Within RPBE, rhombohedral BiCd2Cl [R3m, #160] (at the lattice parameters of Hg2BiCl) is found to have a near-Fermi-level density of states (DOS, window half-width ≈ 0.2 eV) of 0.197 states/eV per atom.
rhombohedral AlGaNP [R3m, #160] was studied in PET-OMAD-S (machine-learned potential) (remark: without LO-TO splitting), where its highest Γ-point phonon frequency equals 665 cm-1.
Within r²SCAN, a sheet of SbI3 (-0.8% biaxial strain in its plane) is found to have an electron affinity χ of 3.87 eV.
Within LDA, In2PAs [P-4m2] (+0.75% biaxial strain in the (001) plane) is found to have a lowest zone-center optical phonon frequency (negative if imaginary) of 57.12 cm-1.
WMoS2Se2 [Pm] was studied in GW (G0W0 from PBE) (remark: doubtful), where its theoretical energy gap equals 1.13 eV. In the lab, WMoS2Se2 (alloy, P63/mmc) shows an optical gap of 1.74 eV (nanostructure, UV-Vis absorbance).
Within MACE-MPA-0 (machine-learned potential), tetragonal Al2CoIr [P4/mmm, #123] (ε_[110] = +1%, uniaxial) is found to have a volume per atom of 12.7 Å^3/atom.
tetragonal GeNiPtSi [P4mm, #99] was studied in PBE, where its volume per atom equals 14.2 Å^3/atom.
Within MACE-MPA-0 (machine-learned potential), tetragonal HfO8Si2Sn [I-4m2, #119] (remark: without LO-TO splitting) is found to have a highest Γ-point phonon frequency of 963 cm-1.